Calculated properties

perovskite BaSnO3 by r2SCAN -> calculated energy band gap 1.51 eV [expt.: band gap 2.95 eV (cubic perovskite, single crystal, optical transmission)]
Li8PbHg4Sn3Te16 (P-4m2, No. 115) by r²SCAN+rVV10 -> calculated energy band gap 0.36 eV
TlCu18In8Ga9O36 (P-3m1) by r²SCANh -> net spin moment 0.00 μB/atom
LiCaH3 (P63/mmc, No. 194) by r²SCAN+rVV10 -> B_0 39 GPa